DFT results

Al₁₀MgO₁₆ [R3m, rhombohedral], uniaxially strained by +1.6% along [11̄00], zero transverse strain by GW (G0W0@r2SCAN) → computed minimum direct energy gap 7.549 eV
vacancy-ordered double perovskite SnRb₂Cl₆, using the Cs₂SnCl₆ cell parameters by HSE03 → computed minimum direct energy gap 3.752 eV; vs measured: unstrained SnRb2Cl6 (Fm-3m): optical gap 4.42 eV (powder, diffuse reflectance)
HgCdSeTe [Pmm2, orthorhombic] by HSE → computed minimum direct energy gap 0.493 eV
Mg3Zn3Se2Te4 [P3m1] by HSE → computed minimum direct energy gap 2.273 eV
In₃AlBr₁₂ [C2, monoclinic], under biaxial strain of +0.8% in the (100) plane by sX-LDA → computed minimum direct energy gap 3.583 eV
Cd₄Pb₆Se₄TeS₅ [Pm, monoclinic] by OFR2 → computed minimum direct energy gap 0.664 eV
Hf2ZrTiO8 [Pmm2] by GGA-PBEsol → computed minimum direct energy gap 3.621 eV
UNa₄O₅ [I4/m, tetragonal], uniaxially strained by +2.25% along [001], zero transverse strain by HSE → computed minimum direct energy gap 4.173 eV
SnS [P21/m], on the lattice of SnSe by HSE → computed minimum direct energy gap 1.653 eV, harmonic mean of the directional hole effective masses 0.315 m_e; vs measured: unstrained SnS (alpha-SnS, orthorhombic Pnma): smallest direct gap 1.39 eV (single crystal, 27 K, spectroscopic ellipsometry); unstrained SnS (orthorhombic, Pnma): hole mass 0.95 m_e (density-of-states)
TiZr₃S₈ [R3̄m, rhombohedral], at 1 GPa by DFT-LDA → computed minimum direct energy gap 0.261 eV
SnZrHfS₃Se₃ [Cm, monoclinic] by PBE0 → computed minimum direct energy gap 2.234 eV, 50th-percentile optical transition energy 5.878 eV
LaKCl₄ [P4/mmm, tetragonal], using the KLaBr₄ cell parameters by RS-DDH → computed minimum direct energy gap 7.065 eV